With HSEsol, we obtain for rhombohedral InMg4Zn2 (#166) (fixed Mg4Au2In cell) a theoretical band-gap energy of 0.00 eV.
With r2SCAN meta-GGA, we obtain for rhombohedral Al3Ga2N3P2 (#160) a theoretical band-gap energy of 0.00 eV.
With HSE06 hybrid DFT, we obtain for full-Heusler Pd2ScSn (under uniaxial strain of +1% in the [001] direction) a theoretical band-gap energy of 0.00 eV. As measured, unstrained Pd2ScSn (BiF3 type, Fm-3m) has a band gap of 0 eV (a metal, no gap).
Calculations on C14 Be2Mo with r2SCAN meta-GGA yield a theoretical band-gap energy of 0.00 eV.
Calculations on orthorhombic BiMoN3 (#26) (fixed YMoN3 cell) with HSE06 hybrid DFT yield a theoretical band-gap energy of 1.30 eV.
With CAM-B3LYP, we obtain for rhombohedral B2PSb (#160) a theoretical band-gap energy of 3.78 eV.
Calculations on monoclinic AlGaIn2P4 (#6) with HSE06 hybrid DFT yield a theoretical band-gap energy of 1.78 eV. Experimentally, Al0.25Ga0.25In0.5P (alloy, F-43m) has a band gap of 2.25 eV (disordered alloy, at direct-indirect crossover composition).
Calculations on monoclinic TiO2 (titanium dioxide) (#12) (fixed ZrO2 cell) with DD-r²SCANH yield a theoretical band-gap energy of 3.75 eV. In experiments on TiO2 (TiO2(B)), the band gap is 3.0 eV (n-type).
Calculations on scheelite-type CaMoO4 (I41/a) (-0.5% biaxial strain in the (110) plane) with r²SCANh yield a theoretical band-gap energy of 4.80 eV. When unstrained CaMoO4 (I41/a) is measured, the band gap is 4.76 eV (single crystal, optical absorption edge).
With HSE06 hybrid DFT, we obtain for cubic ordered Sn0.875Si0.125 (#215) a theoretical band-gap energy of 0.00 eV.
With vdW-DF-C09, we obtain for cubic OsTiTl2 (#216) a theoretical band-gap energy of 0.00 eV.
Calculations on RuW2N3 (R32) with HSE06 hybrid DFT yield a theoretical band-gap energy of 0.00 eV.
Calculations on Ba2SrHf3O9 (P-3m1) with HSE06 hybrid DFT yield a theoretical band-gap energy of 5.25 eV.
With TASK, we obtain for monoclinic ordered Ba0.75Sr0.25C2 (#5) a theoretical band-gap energy of 3.30 eV.
With mBJ, we obtain for orthorhombic AlB2GaN4 (#38) (biaxial ε∥ = +1.6%, (001) plane) a theoretical band-gap energy of 4.34 eV.
With evGW@r²SCAN, we obtain for CdSnZn2Te4 (I-4) (-0.75% uniaxial strain along [001]) a theoretical band-gap energy of 1.17 eV.
With HSE03, we obtain for hexagonal InScTe2 (#194) a theoretical band-gap energy of 0.00 eV.
Calculations on rhombohedral B6Nb2W (#166) (fixed Mo2WB6 cell) with PBEsol+DMFT yield a theoretical band-gap energy of 0.00 eV.
With revTPSS, we obtain for hexagonal Al2CN2O2 (#194) a theoretical band-gap energy of 3.15 eV.
With rSCAN, we obtain for monoclinic ordered Si1.5Ge0.5C (#8) a theoretical band-gap energy of 0.00 eV.
With GGA-PBEsol, we obtain for 3R-WS2 (R3m) (+2.4% biaxial strain in the (0001) plane, other dimensions held) a theoretical band-gap energy of 0.75 eV. Experimentally, unstrained WS2 (3R, R3m) has an optical gap of 2.07 eV.
Calculations on monoclinic GaLaRh (#12) with r²SCAN+rVV10 yield a theoretical band-gap energy of 0.00 eV.
With HSE03, we obtain for rhombohedral As2In5N2P (#160) a theoretical band-gap energy of 0.00 eV.
Calculations on orthorhombic ordered Ge0.75Si0.25 (#51) (biaxial ε∥ = +1.5%, (010) plane) with r2SCAN meta-GGA yield a theoretical band-gap energy of 0.26 eV.
Calculations on rhombohedral Hg2Se2Te3Zn3 (#160) (fixed Cd2Zn3Se2Te3 cell) with MGGAC yield a theoretical band-gap energy of 0.62 eV.
With HSE06+D3(BJ), we obtain for rhombohedral Bi2Se4Sr3Te2 (#166) a theoretical band-gap energy of 1.07 eV.
With optB88-vdW, we obtain for hexagonal Ag5Sr (#191) (+3% (11-20) biaxial strain, out-of-plane dimension fixed) a theoretical band-gap energy of 0.00 eV.
Calculations on triclinic BCu2InSe3Te (#1) with HSE06 hybrid DFT yield a theoretical band-gap energy of 1.58 eV.
Calculations on orthorhombic BiCsLi4RbSb (#25) (at p = 2 GPa) with MN15 yield a theoretical band-gap energy of 2.07 eV.
With HSE06 hybrid DFT, we obtain for tetragonal AlP (aluminum phosphide) (#136) (+3% strain along the [001] axis, no transverse cell relaxation) a theoretical band-gap energy of 2.23 eV. Measurements on unstrained AlP (F-43m) find a band gap of 2.45 eV (300 K, indirect absorption edge).
Calculations on tetragonal AgCsH3 (#139) with HSE06 hybrid DFT yield a theoretical band-gap energy of 2.97 eV.
With PBEsol+D3, we obtain for monoclinic Cd3LiO4Rb (#8) a theoretical band-gap energy of 0.74 eV.